LDA predicts that lanthanum lutetium oxide [P3m1] (-1% biaxial strain parallel to (0001)) has a computed electronic band gap of 4.0 eV. As measured, LaLuO3 (Pnma) has an optical gap of 5.6 eV (at an unstated temperature, on a single crystal).
PBE predicts that a 2D sheet of NbTiS₄ (niobium titanium sulfide) has a computed electronic band gap of 0.0 eV.
PBE gives WO3 [P4/nmm] a computed electronic band gap of 0.6 eV. When WO3 (P21/c) is measured, the band gap is 2.7 eV (n-type).
optB88-vdW predicts that magnesium chromate(VI) [Cmcm] (+2% strain applied along the [001] axis) has a computed electronic band gap of 2.4 eV.